Calculated properties

Q: What does HSE06 give for orthorhombic Li2SiSSe2 (No. 44) (on the lattice of Li2GeSSe2)?
A: The lowest optical phonon frequency at Γ (imaginary shown as negative) is 61.22 cm-1.

Q: What does rMS-RPBEl give for Mg3Y2Sc (P4/mmm)?
A: The mean atomic volume is 27 Å^3/atom.

Task: estimate the PET-OMat-S (machine-learned potential) result for orthorhombic TaW2Ge6 (tantalum tungsten germanide) (No. 21).
Answer: polycrystalline shear modulus in the Voigt-Reuss-Hill approximation 90.43 GPa, E_VRH 228.1 GPa, ν (Hill average) 0.261, longitudinal sound velocity vl (polycrystalline) 4.932 km s⁻¹, vt (polycrystal) 2.803 km s⁻¹ and Debye temperature derived from elastic moduli 369.9 K

Task: estimate the PBEsol result for trigonal TiCo2ZnGe2 (titanium cobalt zinc germanide) (No. 164) (on the lattice of ScCo2ZnGe2).
Answer: DOS near EF (about ±0.2 eV) 0.801 states/eV per atom, direction-averaged Drude plasma frequency 3.159 eV, free-carrier plasma energy in the ab plane 3.050 eV, c-axis Drude plasma frequency 3.367 eV, ρ × λ (directional average) 13.74 10⁻¹⁶ Ω m² and basal-plane ρλ 14.70 10⁻¹⁶ Ω m²

Q: What does r2SCAN give for In3Ga5P8 (R3m)?
A: The mean atomic volume is 22 Å^3/atom.

Task: estimate the PBEsol result for cubic Sc-Al compound Sc3Al (No. 221).
Answer: electronic MFP λe (T = 300 K) 3.201 nm

Q: What does r2SCAN+SOC give for trigonal Sc2LaNO2 (No. 164)?
A: The DOS near EF (about ±0.2 eV) is 0.184 states/eV per atom.

Q: What does BLYP give for trigonal Ru-Co-Ni-Al compound RuCoNiAl3 (No. 156)?
A: The ΔHf is -0.7 eV per atom.

Task: estimate the PET-MAD-S 1.6+D3(BJ) (machine-learned potential) result for monoclinic ScNaSTe (No. 9).
Answer: mean atomic volume 25 Å^3/atom

Q: What does SevenNet-l3i5 (machine-learned potential) give for cubic calcium fluoride (No. 225) (remark: without LO-TO splitting)?
A: The top zone-centre optical mode is 302 cm-1.
When it is measured, the highest zone-centre phonon is 323 cm⁻¹ (fluorite, single crystal, 300 K, Raman spectroscopy).

Q: What does LDA give for orthorhombic Mo-Co-Pt compound MoCoPt2 (No. 63)?
A: The magnetization M is 0.2 μ_B/atom.

Q: What does PBEsol give for orthorhombic Ta-V-W compound Ta3VW4 (No. 65)?
A: The lowest optical phonon frequency at Γ (imaginary shown as negative) is 129.0 cm-1, the λ is 0.402 and the electronic MFP λe (T = 300 K) is 11.16 nm.

Task: estimate the rev-vdW-DF2 result for tetragonal YOsGe3 (yttrium osmium germanide) (No. 107).
Answer: compression modulus 102 GPa

Task: estimate the HSE12 result for tetragonal Ti3Te2 (titanium telluride) (No. 139).
Answer: DOS near EF (about ±0.4 eV) 0.435 states/eV per atom

Task: estimate the r2SCAN+rVV10 result for trigonal Mo3TiS2Se6 (No. 156) (-4.5% biaxial strain in the (0001) plane, other dimensions held).
Answer: calculated bandgap 0.0 eV

Task: estimate the AK13 result for rhombohedral Ba2AgAs (barium silver arsenide) (No. 160) (on the lattice of Ba2AgP).
Answer: calculated lowest direct bandgap 1.758 eV